crystal & space group & case & theory & remark & result & experimental value \\
\hline
trigonal ordered W$_{0.5}$Mo$_{0.5}$S$_{0.75}$Se$_{1.25}$ & P3m1 & biaxially strained by -3% in the (0001) plane, cell otherwise fixed & PBE+D3(BJ) & - & ⟨d$_{NN}$⟩ 2.450 Å; d$_{min}$(W–first shell) 2.395 Å; longest W–neighbour distance in the first coordination sphere 2.518 Å & - \\
WSe3 & P4/ncc & - & r²SCAN & - & calculated VBM–CBM gap 0.65 eV & - \\
rhombohedral Ti$_3$NbN$_4$ & R$\bar{3}$m & biaxially strained by +4.5% in the (0001) plane, cell otherwise fixed & GGA-PBEsol & - & density of states within about 0.4 eV of the Fermi energy 0.478 states/eV per atom; strain-induced change in total energy 77.00 meV atom⁻¹; average in-plane stress (tensile positive) 25.92 GPa & - \\
rhombohedral CaZnTe$_2$ & R$\bar{3}$m & - & vdW-DF-cx & - & volume 27.8 Å³ per atom & - \\
monoclinic ordered Y$_3$Sc$_{0.5}$In$_{0.5}$N$_4$ & P2/m & - & LAK & doubtful: it includes the strain energy of another functional's geometry & formation energy -1.64 eV/atom & - \\
Sr2TiSnO6 & Fm-3m & at 1.5 GPa & HSE & - & calculated direct band gap 4.763 eV & - \\
tetragonal Cu$_2$TlInSe$_4$ & I$\bar{4}$ & - & PET-OMAD-S (machine-learned potential) & - & G$_{VRH}$ 18.87 GPa; VRH Young's modulus 51.00 GPa; elastic stiffness coefficient c$_{11}$ 70.30 GPa; elastic stiffness coefficient c$_{12}$ 49.90 GPa; elastic stiffness coefficient c$_{13}$ 50.81 GPa; elastic stiffness coefficient c$_{33}$ 72.71 GPa & - \\
cubic CdPt$_3$ & Pm$\bar{3}$m & at the lattice parameters of MnPt$_3$ & r²SCAN+rVV10 & - & density of states within about 0.2 eV of the Fermi energy 0.794 states/eV per atom; ⟨v$_F$⟩ 4.939 10⁵ m/s; G$_{VRH}$ 87.42 GPa; VRH Young's modulus 240.7 GPa; elastic stiffness coefficient c$_{11}$ 395.2 GPa; elastic stiffness coefficient c$_{12}$ 290.6 GPa & - \\
BaPbZr2O6 & Pmm2 & +1.6% uniaxial strain along [001] & GGA-PBEsol & - & strain-induced change in total energy 1.776 meV atom⁻¹; applied uniaxial stress (σ > 0 for tension) 2.341 GPa & - \\
Mn2Fe2PdNi3 & P4mm & - & PET-OMat-S (machine-learned potential) & - & elastic stiffness coefficient c$_{44}$ 97.35 GPa & - \\
trigonal InGa$_5$P$_6$ & P3m1 & - & GFN1-xTB (tight binding) & - & volume 22.9 Å³ per atom & - \\
fcc gallium & - & - & PBE+D3 & - & volume 18.5 Å³ per atom & Ga (Cmcm): volume 18.63 Å³/atom (220 K, diffraction) \\
In3PAsSb & Imm2 & - & r²SCAN & - & density ρ 5.342 g/cm3; ⟨d$_{NN}$⟩ 2.651 Å; cell length a 4.381 Å; b 4.381 Å; lattice constant c 18.53 Å; average In-site bond length (4 nearest neighbors) 2.682 Å & - \\
monoclinic CrFeCl$_4$ & Cm & +2.4% (001) biaxial strain & LDA & - & volume 19.6 Å³ per atom & - \\
rhombohedral Ru$_3$Co$_2$Ga$_5$ & R$\bar{3}$m & -1.5% (0001) biaxial strain & GGA-PBE & - & lattice strain Δd/d$_0$ of the (0001) planes 1.461 % & - \\
rhombohedral In$_6$WO$_{12}$ & R$\bar{3}$ & under uniaxial strain of +2% in the [11$\bar{2}$0] direction, other dimensions fixed & HSE06@PBE & - & calculated VBM–CBM gap 3.39 eV & - \\
orthorhombic CoPtPdNi & Pmmm & - & GGA-PBE & - & net spin moment 0.86 μB per atom & - \\
orthorhombic TiSi$_2$O$_6$ & C222 & -1.5% (100) biaxial strain & GGA-PBEsol & - & longest O–neighbour distance in the first coordination sphere 1.795 Å; lattice strain Δd/d$_0$ of the (100) planes 1.558 % & - \\
Th3In5 & Cmcm & - & PET-OMat-S (machine-learned potential) & - & volume 28.1 Å³ per atom & - \\
rhombohedral ordered CdS$_{0.5}$Se$_{0.5}$ & R3m & - & PBE+D3(BJ) & - & bulk modulus K 54 GPa & - \\
trigonal chromium(II) bromide (CrBr$_2$) & P$\bar{3}$m1 & - & LDA & - & net spin moment 1.33 μB per atom & - \\
ScVF6 & P-31m & - & HSE & - & largest atomic spin magnetic moment 1.551 μ_B & - \\
ilmenite-type calcium stannate & - & - & r²SCAN+D3(BJ) & - & calculated direct band gap 4.039 eV & - \\
ordered MoNbSe$_{1.5}$Te$_{2.5}$ & - & atomically thin sheet & GGA-PBEsol & - & density of states within about 0.2 eV of the Fermi energy 0.440 states/eV per atom & - \\